Calculated properties

Crystal	Symmetry	Case	Theory	Remark	Average volume per atom [Å³ per atom]	observed
clausthalite (lead selenide)	-	-2% [001] uniaxial strain	DFT-PBE	-	29.4	unstrained PbSe (Fm-3m): volume = 28.71 Å³/atom (diffraction)
alpha-tin	Fd3̄m, #227	(001) biaxial strain, ε = +3%	DFT-r2SCAN	-	36.5	unstrained Sn (Fd-3m): volume = 34.19 Å³/atom (diffraction)
TaNbC	P3m1, #156	-	PET-OMAD-S (machine-learned potential)	-	13.7	-
antifluorite potassium sulfide	-	-	DFT-PBEsol	-	33.0	volume = 33.65 Å³/atom (diffraction)
TiMo	Cmmm	-	DFT-PBE	-	16.0	-
hexagonal diamond silicon	-	+0.5% [112̄0] uniaxial strain	SCC-DFTB (tight binding)	-	20.4	unstrained Si (Fd-3m): volume = 20.02 Å³/atom (298 K, diffraction)
ordered Hf₀.₂₅Ti₀.₇₅N	P4/mmm, #123	-	PET-MAD-S 1.6 (machine-learned potential)	-	10.2	-
fluorite-type PtGa2	Fm-3m	at 4 GPa	PET-OMat-S (machine-learned potential)	-	17.5	PtGa2 (Fm-3m) at ambient pressure: volume = 17.21 Å³/atom (diffraction)
AlPb	P4/mmm	-	PET-OMAD-S (machine-learned potential)	-	24.1	-
ordered Hg₀.₅Zn₀.₅S	R3m, #160	-	Stillinger-Weber (force field)	-	22.3	-
zinc telluride	-	-	Stillinger-Weber (force field)	-	28.4	volume = 28.22 Å³/atom (diffraction)
ordered Ga₀.₇₅Al₀.₂₅P	I4̄2m, #121	-	PET-OMAD-S (machine-learned potential)	-	20.2	-
CoGa3	P4/mmm	-	PET-OMat-S (machine-learned potential)	-	15.4	CoGa3 (P42/mnm): volume = 15.64 Å³/atom (diffraction)
face-centered tetragonal indium	-	-	PBE+D4	-	26.1	volume = 26.14 Å³/atom (diffraction)
BAlP₂	P3m1, #156	-	DFT (LDA)	-	15.5	-
hcp zinc	-	-	DFT-PBE	-	15.2	volume = 15.21 Å³/atom (diffraction)
zinc-blende Si₀.₅Ge₀.₅	F4̄3m, #216	0.5 GPa	GFN1-xTB (tight binding)	-	23.0	-
PdAuInSb	P3m1, #156	-	WC	-	21.5	-
PtS	P42/mmc	-3% biaxial strain in the (001) plane	GFN1-xTB (tight binding)	doubtful: it relaxed to a cell whose proportions differ from the given one's by over 8%	18.2	unstrained PtS (P42/mmc): volume = 18.36 Å³/atom (diffraction)
ordered Li₂Se₀.₂₅S₀.₇₅	Pm3̄m, #221	-	PET-OMAD-S (machine-learned potential)	-	15.6	-
lithium niobite	P6₃/mmc, #194	-	DFT-PBEsol	-	9.4	volume = 9.66 Å³/atom (diffraction)
ZrTaSi₂	P4/mmm, #123	-	PW91	-	18.2	-
Tl	Im-3m	-	DFT-PBEsol	-	28.6	volume = 29.25 Å³/atom (diffraction)
AlSb	F-43m	+3% biaxial strain in the (001) plane	DFT-r2SCAN	-	30.4	unstrained AlSb (F-43m): volume = 28.86 Å³/atom (diffraction)